hexagonal AlN (P63/mmc, no. 194), under 2 GPa pressure | r2SCAN | theoretical minimum direct energy gap 3.154 eV [expt.: AlN (F-43m): smallest direct gap = 5.93 eV (film, spectroscopic ellipsometry)]
tetragonal MgScS2I (I-4m2, no. 119), cell parameters taken from MgScSe2I | PBE | theoretical minimum direct energy gap 1.736 eV